crystal; space group; case; observed; functional; remark; calculated smallest direct gap [eV]
HfSnO4; P-3m1; +1% biaxial strain in the (0001) plane; -; GW (G0W0 from PBE); -; 3.623
α-Si3N4; -; (0001) in-plane biaxial strain of +0.5%; unstrained Si3N4 (P31c): optical gap 5.6 eV (powder, diffuse reflectance edge); DFT (PBEsol); -; 4.478
NaLaBiI; P4/mmm, no. 123; -; -; DFT (PBE); doubtful: the gap is so narrow that the bands may be crossed or inverted; 0.051
InGa3P4; R3m, no. 160; (0001) in-plane biaxial strain of +1.5%; -; hybrid DFT (HSE06); -; 1.810
CdI2-type HfS2; -; (0001) in-plane biaxial strain of -3%; -; HSE06@PBE; -; 2.476
WO3; P4/nmm, no. 129; -; WO3 (P21/c): smallest direct gap 3.5 eV (direct optical gap, photoelectrochemical); WC; -; 0.595
MgGeO3; R32, no. 155; -; MgGeO3 (Pbca): optical gap 5.68 eV (polycrystal, 295 K, diffuse reflectance); PBE0@PBE; -; 5.588
Si3Ge5; Pmm2, no. 25; (100) in-plane biaxial strain of -0.75%; -; DFT (PBEsol); -; 0.468
SnGe2SiO8; Pmmm; +1.5% biaxial strain in the (001) plane, other dimensions held; -; PBE0@PBE; -; 3.471
Ba2HfZrO6; Fm-3m; -3% biaxial strain in the (001) plane; -; RPBE; -; 3.399
Ba2TiSnO6; I4/mmm, no. 139; at the lattice parameters of Sr2TiSnO6; -; DFT (PBE); -; 3.165
MgZnO2; C2/m, no. 12; -; MgZnO2 (alloy, P63mc): band gap 4.5 eV (film); DFT (LDA); -; 2.416